Simulation summary

Au2O3 (Fdd2) by DFT-r2SCAN -> bulk modulus 103 GPa
In3GaSb4 (P-4m2) by DFT (LDA) -> volume 32 Å³/atom
CoNi₂Mn (R3̄m, no. 166) by DFT-PBEsol -> volume 10 Å³/atom
B19 TiAu martensite by LAK -> net magnetic moment 0.6 μB/atom
SrAg₂S₂ (P3̄m1, no. 164) by WC -> volume 22 Å³/atom
Pb₃SnSe₄ (R3̄m, no. 166) by DFT (LDA) -> lowest optical phonon at the zone centre (negative if imaginary) 31.11 cm⁻¹
Ru2Al3 (I4/mmm) by r2SCAN+rVV10 -> density of states within about 0.2 eV of the Fermi level 0.249 states/eV per atom
Mg2Cd2HgSeTe4 (Cm), -3% biaxial strain in the (010) plane by DFT-r2SCAN (remark: without LO-TO splitting) -> highest zone-center phonon frequency 295 cm-1
PtNiSi (P42/mmc) by DFT-r2SCAN -> phonon-limited resistivity at 300 K 7 μΩ cm; vs measured: PtNiSi (P-62m): resistivity 273 μΩ cm (polycrystal, 300 K, four-probe)
ZnTe, +1.6% uniaxial strain parallel to [111] by DFT-r2SCAN -> volume 29 Å³/atom; vs measured: unstrained ZnTe (F-43m): volume 28.22 Å³/atom (diffraction)
AgLa₂C₃O₉F (P6̄m2, no. 187) by DFT-PBEsol -> shear modulus (Hill average) 32.15 GPa, Young's modulus (Hill average) 87.42 GPa, elastic constant C11 177.8 GPa, elastic constant C12 90.74 GPa, elastic constant C13 60.77 GPa
MgSc₂SiO₆ (R3̄, no. 148) by PET-OMat-S (machine-learned potential) -> elastic constant C44 73.65 GPa, Poisson's ratio (Hill average) 0.242, longitudinal speed of sound in a polycrystal 8.103 km/s, transverse speed of sound in a polycrystal 4.725 km/s, elastic Debye temperature 720.0 K
ThSe₂Cl₂ (C2/m, no. 12), -1.5% equibiaxial strain in (001) by optB86b-vdW -> calculated band gap 1.1 eV
ordered In₀.₅Ga₀.₅Te (I4/mcm, no. 140), -0.5% uniaxial strain parallel to [100] by DFT-HSE06 -> energy relative to the unstrained cell 0.077 meV/atom, uniaxial stress, positive in tension -0.161 GPa
Al₅N₃As₂ (Cm, no. 8) by DFT-r2SCAN -> density 3.776 g/cm³, mean distance to the nearest neighbour 2.014 Å, lattice constant a 11.29 Å, lattice constant b 3.451 Å, lattice constant c 8.557 Å, β of the conventional cell 120.4 °
Ti₂ZrVGe₂ (P4̄m2, no. 115), -1% equibiaxial strain in (001) by DFT-r2SCAN (remark: without LO-TO splitting) -> highest zone-center phonon frequency 336 cm-1